Computed values

[r2SCAN] In2VPO8 (#38), +1.2% (001) biaxial strain: hole effective mass (harmonic mean over directions) = 1.650 mₑ, elastic strain energy = 2.158 meV per atom, average of the two in-plane principal stresses (tension taken as positive) = 2.495 GPa
[LDA] ScYAl2O6 (#164), +0.8% (11-20) biaxial strain: hole effective mass (harmonic mean over directions) = 1.148 mₑ
[PBE] CdSnO3 (#155) (remark: doubtful): hole effective mass (harmonic mean over directions) = 1.792 mₑ
[PBEsol] NaFeHf2O6 (#38) (remark: not the ground state; doubtful): hole effective mass (harmonic mean over directions) = 1.915 mₑ
[GFN1-xTB (tight binding)] WMoS2Se2 (#8), +1.5% (100) biaxial strain (remark: doubtful: it relaxed to a cell whose proportions differ from the given one's by over 8%): hole effective mass (harmonic mean over directions) = 0.839 mₑ, elastic strain energy = 4.863 meV per atom, average of the two in-plane principal stresses (tension taken as positive) = 2.785 GPa
[PBE] AlBP2 (#6), uniaxial strain ∥ [001]: -1%: hole effective mass (harmonic mean over directions) = 0.363 mₑ, elastic strain energy = 1.294 meV per atom, uniaxial tensile stress (negative in compression) = -2.415 GPa
[PBEsol] LiPSe2 (#9), +1.6% (100) biaxial strain: hole effective mass (harmonic mean over directions) = 0.441 mₑ, elastic strain energy = 2.390 meV per atom, average of the two in-plane principal stresses (tension taken as positive) = 1.097 GPa
[PBE+D3(BJ)] 2H-WSe2 (#194): hole effective mass (harmonic mean over directions) = 0.836 mₑ [experiment: WSe2 (single layer, P63/mmc): hole mass = 0.54 m_e (monolayer, film, ARPES)]
[PBEsol] LiCu7O4 (#12): hole effective mass (harmonic mean over directions) = 0.425 mₑ, Hill shear modulus = 8.14 GPa, isotropic Young's modulus in the Voigt–Reuss–Hill (VRH) scheme = 23.82 GPa, Hill-averaged Poisson ratio = 0.464, longitudinal acoustic velocity (polycrystalline average) = 4.584 km s⁻¹
[PBE] SnSi5C6 (#156), +1.5% (0001) biaxial strain: hole effective mass (harmonic mean over directions) = 0.628 mₑ, elastic strain energy = 7.665 meV per atom, average of the two in-plane principal stresses (tension taken as positive) = 7.039 GPa
[RPBE] 21R-SiC (R3m), +2% biaxial strain in the (0001) plane: hole effective mass (harmonic mean over directions) = 0.514 mₑ [experiment: unstrained SiC (alpha, wurtzite, P63mc): hole mass = 1 m_e (300 K)]
[LDA] Pb6S3SeTe2 (#12) (remark: doubtful: the gap is so narrow that the bands may be inverted): hole effective mass (harmonic mean over directions) = 0.092 mₑ
[PBE] Cu2InScO4 (#164), +1.5% biaxial (11-20) strain at constant perpendicular cell length (remark: doubtful): hole effective mass (harmonic mean over directions) = 1.310 mₑ
[PBEsol+U] CuAuRe2O8 (I-4): hole effective mass (harmonic mean over directions) = 1.583 mₑ
[LDA] MgCd2Zn3O6 (#8), +3.6% biaxial (100) strain at constant perpendicular cell length: hole effective mass (harmonic mean over directions) = 0.288 mₑ
[r2SCAN] HgZn5Se6 (Pm), +1% biaxial strain in the (001) plane: hole effective mass (harmonic mean over directions) = 0.265 mₑ, elastic strain energy = 1.639 meV per atom, average of the two in-plane principal stresses (tension taken as positive) = 1.178 GPa
[PBEsol] Ba2CaTi3O9 (#38), +1.5% biaxial (001) strain at constant perpendicular cell length: hole effective mass (harmonic mean over directions) = 1.275 mₑ
[PBE+D3(BJ)] ordered Cd0.5Mg0.5Te (#156), +1.6% (0001) biaxial strain: hole effective mass (harmonic mean over directions) = 0.290 mₑ, elastic strain energy = 3.261 meV per atom, average of the two in-plane principal stresses (tension taken as positive) = 1.027 GPa
[RPBE+D3] CdZnSi2O6 (#146) (remark: doubtful): hole effective mass (harmonic mean over directions) = 2.314 mₑ
[LDA] ordered Ge1.5Si1.5N4 (#44): hole effective mass (harmonic mean over directions) = 0.753 mₑ
[vdW-DF-C09] TiPtS4 (P2/m) (remark: doubtful: the gap is so narrow that the bands may be inverted): hole effective mass (harmonic mean over directions) = 0.433 mₑ
[PBEsol] CsKS (#216) (remark: doubtful): hole effective mass (harmonic mean over directions) = 2.173 mₑ
[r2SCAN] Si2ZrO6 (#71) (remark: doubtful): hole effective mass (harmonic mean over directions) = 3.348 mₑ
[LDA] ordered In0.25Ga0.75Te (#156) (remark: doubtful: the gap is so narrow that the bands may be inverted): hole effective mass (harmonic mean over directions) = 0.096 mₑ
[optB86b-vdW] HfSn3Se6S2, two-dimensional (2D) nanosheet (remark: doubtful: the gap is so narrow that the bands may be inverted): hole effective mass (harmonic mean over directions) = 0.448 mₑ
[PBEsol] TiSiO4 (#69): hole effective mass (harmonic mean over directions) = 1.488 mₑ
[PBE+D4] Ba2Al4AsP3 (P21): hole effective mass (harmonic mean over directions) = 0.610 mₑ
[LDA] Mg6S2Se3Te (P3m1): hole effective mass (harmonic mean over directions) = 0.472 mₑ, Hill shear modulus = 14.90 GPa, isotropic Young's modulus in the Voigt–Reuss–Hill (VRH) scheme = 40.72 GPa, C11 = 73.65 GPa, C12 = 43.00 GPa
[rev-vdW-DF2] NbOCl3 (#136), under 1.5 GPa pressure: hole effective mass (harmonic mean over directions) = 1.417 mₑ
[LDA] H2O (P42nm), +3.6% uniaxial strain along [001] (remark: doubtful): hole effective mass (harmonic mean over directions) = 1.838 mₑ
[r2SCAN] Na4FeO3 (#9) (remark: doubtful): hole effective mass (harmonic mean over directions) = 2.827 mₑ
[r2SCAN] Sr2HfZrO6 (#12) (remark: doubtful): hole effective mass (harmonic mean over directions) = 2.183 mₑ